Q: What does r2SCAN give for Re₇Fe (Fm3̄m, #225)?
A: The magnetic moment per atom is 0.19 μB per atom.

Q: What does PBEsol give for Mn₂HfTeO₈ (Cmmm, #65) (spins ferromagnetic)?
A: The magnetic moment per atom is 0.50 μB per atom.

Q: What does PBEsol give for Fe₃CoPdMn (P3m1, #156)?
A: The magnetic moment per atom is 2.05 μB per atom.

Task: estimate the r2SCAN result for AuCrS₂ (P2/c, #13) (remark: not the ground state).
Answer: magnetic moment per atom 0.75 μB per atom

Q: What does LDA give for LaCrC₂ (Amm2, #38)?
A: The magnetic moment per atom is 0.26 μB per atom.

Q: What does SOGGA give for Mn2CoIn (F-43m) (+2.4% biaxial strain in the (001) plane) (remark: doubtful)?
A: The magnetic moment per atom is 0.43 μB per atom.
As measured, unstrained Mn2CoIn (F-43m) has a saturation moment per atom of 0.475 μB (polycrystal, 5 K, SQUID).

Task: estimate the LDA result for Fe₂Pd₃Ni₃ (Pmmm, #47) (-3% biaxial strain in the (001) plane).
Answer: magnetic moment per atom 1.11 μB per atom

Task: estimate the SOGGA result for CoNi₇B₄ (Amm2, #38) (+2% uniaxial strain along [001], other dimensions held).
Answer: magnetic moment per atom 0.06 μB per atom

Task: estimate the PBEsol result for UPt₂In (I4/mmm, #139) (+2% biaxial strain in the (001) plane).
Answer: magnetic moment per atom 0.00 μB per atom

Q: What does AM05 give for Pd₂CoSn (F4̄3m, #216)?
A: The magnetic moment per atom is 0.32 μB per atom.

Task: estimate the PBEsol result for LiVC₂O₆ (R3̄, #148).
Answer: magnetic moment per atom 0.20 μB per atom

Task: estimate the PBEsol+SOC result for MnZn₄Cd₂ (I4/mmm, #139) (remark: not the ground state).
Answer: magnetic moment per atom 0.31 μB per atom

Q: What does r²SCAN50 give for NaHoS2 (R-3m) (remark: not the ground state)?
A: The magnetic moment per atom is 1.00 μB per atom.

Q: What does WC give for D022 VPt₃ (+2.4% biaxial strain in the (001) plane)?
A: The magnetic moment per atom is 0.07 μB per atom.
Experiment gives unstrained VPt3 (I4/mmm) a saturation moment per atom of 0.025 μB (4.2 K, high-field magnetization to 150 kOe).

Q: What does PBEsol give for VS (P63mc) (spins 90° spiral)?
A: The magnetic moment per atom is 0.00 μB per atom.

Task: estimate the v2-sregTM result for Ca2MnBiO6 (C2/m) (-2.4% uniaxial strain along [010]).
Answer: magnetic moment per atom 0.30 μB per atom

Q: What does PBEsol give for U2Rh2Sn (P4/mbm) (+3% biaxial strain in the (001) plane)?
A: The magnetic moment per atom is 0.48 μB per atom.

Task: estimate the HSE06 result for Ni₂V₂O₇ (C2/c, #15) (remark: not the ground state).
Answer: magnetic moment per atom 0.36 μB per atom

Task: estimate the r2SCAN result for Ce2Ru2Al2C (C2/m).
Answer: magnetic moment per atom 0.24 μB per atom

Q: What does HSE03 give for Fe13CoIr2 (P4/mmm)?
A: The magnetic moment per atom is 2.64 μB per atom.

Q: What does r²SCAN+SOC give for Sc₄TiTe₃ (Pm3̄m, #221) (remark: doubtful)?
A: The magnetic moment per atom is 0.53 μB per atom.

Task: estimate the PBEsol result for Rb2Li2RhO4 (C2/m) (on the lattice of K2Li2RhO4).
Answer: magnetic moment per atom 0.11 μB per atom

Task: estimate the r2SCAN result for Pt₃Ni₄ (Immm, #71) (spins alternating (110) planes).
Answer: magnetic moment per atom 0.00 μB per atom

Q: What does r2SCAN give for FePtSi (P63/mmc) (on the lattice of FeNiSi)?
A: The magnetic moment per atom is 0.80 μB per atom.

Q: What does HSE06 give for GdTaO₄ (P2/c, #13)?
A: The magnetic moment per atom is 1.17 μB per atom.
Experiment gives GdTaO4 (C2/c) a saturation moment per atom of 1.147 μB (powder, saturating magnetisation at 2 K and 9 T).

Q: What does PBEsol give for MnCo2Al5 (I4/mmm)?
A: The magnetic moment per atom is 0.23 μB per atom.

Task: estimate the r2SCAN result for AgFe₂SbTe₄ (Ama2, #40) (remark: not the ground state).
Answer: magnetic moment per atom 0.98 μB per atom

Q: What does TM give for CrAs2Se6 (R3) (on the lattice of CrP2Se6)?
A: The magnetic moment per atom is 0.24 μB per atom.

Q: What does OFR2 give for CsCrS₂O₈ (P3̄, #147)?
A: The magnetic moment per atom is 0.25 μB per atom.
In the lab, it shows a saturation moment per atom of 0.25 μB (powder, 1.8 K, magnetisation against field).

Task: estimate the mBEEF result for MnTiVSe₄ (Cm, #8) (spins parallel).
Answer: magnetic moment per atom 0.59 μB per atom

Task: estimate the LDA+SOC result for HfFeBC (P4/nmm) (remark: not the ground state).
Answer: magnetic moment per atom 0.28 μB per atom

Task: estimate the vdW-DF2 result for Rb₃CrO₈ (I4̄2m, #121) (on the lattice of K3CrO8).
Answer: magnetic moment per atom 0.08 μB per atom